- Au2Cu2SnBi (space group No. 107), substitutional silver on the gold site (next to 1 Au, 4 Bi, 4 Cu and 1 Sn), 1 out of 10: HSE06 hybrid DFT substitution energy E_sub 0.35 eV
- Ba4Pd8SbS15 (space group No. 8): r2SCAN meta-GGA largest single-site spin moment (m_max) 0.249 μ_B
- Nb5Ru3 (space group Cmmm): PET-OMat-S (machine-learned potential) bulk modulus B0 214 GPa
- ordered LaAs0.5Sb0.5 (space group No. 194), neutral lanthanum monovacancy, 32-atom supercell, elemental reference states: MACE-MPA-0 (machine-learned potential) E_f 4.97 eV
- ScZr2Zn3 (space group P4/mmm): r2SCAN meta-GGA volume 18.4 Å³/atom
- Nb2Ru (space group No. 139): DFT (PBEsol) volume 16.2 Å³/atom
- Zr4CoPd (space group No. 124): r2SCAN meta-GGA mean density of states in a window of roughly ±0.4 eV centred on EF 1.056 states/eV per atom
- MnSn4Te5 (space group I4), (110) surface, 6.9 Å film: PET-OMat-S (machine-learned potential) (remark: not the ground state) specific surface energy 0.16 J m-2
- Zr2TiAl3 (space group No. 194): r2SCAN meta-GGA volume 18.4 Å³/atom
- Ba2LaRuO6 (space group R-3), Ge substituting for Ru, 1 in 4: r2SCAN meta-GGA (remark: not the ground state) substitution energy E_sub -0.50 eV
- MgZn5Se6 (space group No. 189): SevenNet-0 (machine-learned potential) (remark: doubtful: it relaxed to a cell whose proportions differ from the given one's by over 8%) ΔHf -0.67 eV/atom
- TaNb3Ni16Al4 (space group P-43m): r2SCAN meta-GGA ΔHf -0.31 eV/atom
- Ca4La2As3O2 (space group I4/mmm), neutral O interstitial, 44-atom cell: MGGAC (remark: doubtful) mean density of states in a window of roughly ±0.4 eV centred on EF 0.139 states/eV per atom
- Mg8In3(100) surface (space group No. 12), t_film = 9.6 Å: r2SCAN meta-GGA computed bandgap 0.00 eV
- Zn3S2Se(11-20) surface (space group No. 156), t_film = 3.9 Å: PBEsol+D3(BJ) (remark: doubtful: it includes the strain energy of another functional's geometry) specific surface energy 0.61 J m-2
- HfZrCGe (space group No. 187), substitutional tungsten on the zirconium site, 1 out of 8: GAM mean density of states in a window of roughly ±0.4 eV centred on EF 0.326 states/eV per atom
- V (space group Im-3m): DFT (PBEsol) mean density of states in a window of roughly ±0.4 eV centred on EF 1.636 states/eV per atom
- MgSc3Pd2 (space group P4/mmm), (110) surface, 4.7 Å film: HSE06 hybrid DFT (remark: doubtful: it includes the strain energy of another functional's geometry) specific surface energy 1.19 J m-2
- SrAuAl4Ge2 (space group No. 166): r2SCAN meta-GGA a-axis length 4.211 Å, unit cell dimension c 33.08 Å
- ordered Mg0.4Cd0.6S0.8Se0.2(010) surface (space group No. 44), t_film = 8.2 Å: r2SCAN meta-GGA valence band maximum below the vacuum level 6.06 eV
- Zr5RuFe4(101) surface (space group No. 123), t_film = 6.2 Å: r2SCAN meta-GGA mean density of states in a window of roughly ±0.2 eV centred on EF 0.780 states/eV per atom, spin polarization ratio near the Fermi energy -31.61 %, largest single-site spin moment (m_max) 2.966 μ_B
- ordered Sn0.5Ge0.5O2 (space group No. 65), substitutional selenium on the oxygen site (next to 2 Ge and 1 Sn), 1 out of 16: DFT-LDA (remark: doubtful: it includes the strain energy of another functional's geometry) substitution energy E_sub 5.47 eV
- Ca2MnBr6 (space group No. 12), two-dimensional structure, 1-layer: SCAN (remark: doubtful: it includes the strain energy of another functional's geometry) ΔHf -2.02 eV/atom
- SrAu4ZnIn (space group No. 119), neutral oxygen interstitial, 28-atom supercell, elemental reference states: r2SCAN+D4 E_f -1.31 eV
- Cd4ZnS3Se2 (space group Cm), neutral H interstitial, 30-atom cell, from the pure elements: MACE-MPA-0 (machine-learned potential) E_f 1.01 eV
- ordered MoS1.5Te0.5 (space group No. 164), substitutional selenium on the tellurium site, 1 out of 6: HSE12 computed largest Eg near the Fermi energy 0.882 eV, computed HOMO-LUMO gap 0.882 eV
- BaAgCrTe3(001) surface (space group No. 11), t_film = 9.5 Å: WC (remark: doubtful: it includes the strain energy of another functional's geometry) specific surface energy 0.46 J m-2
- YRuO4(001) surface (space group No. 14), t_film = 3.6 Å: r2SCAN meta-GGA specific surface energy 1.07 J m-2
- CoNi2InSb (space group No. 187), neutral antimony monovacancy, 30-atom supercell, elemental reference states: r2SCAN meta-GGA (remark: doubtful: the cells may be in different spin or electronic states, so their differences needn't come from the stated change) E_f 0.67 eV
- Hf3SnO8 (space group No. 215): r2SCAN meta-GGA (remark: doubtful: two programs disagree under PBEsol) volume 10.9 Å³/atom
- cubic calcium metagermanate perovskite: DFT-LDA volume 10.2 Å³/atom [observed: CaGeO3 (Pnma): volume = 10.32 Å³/atom (diffraction)]
- HfSeTe (space group P3m1), Br substituting for Se (site 1 of 4), 1 in 16: BEEF-vdW substitution energy E_sub 0.13 eV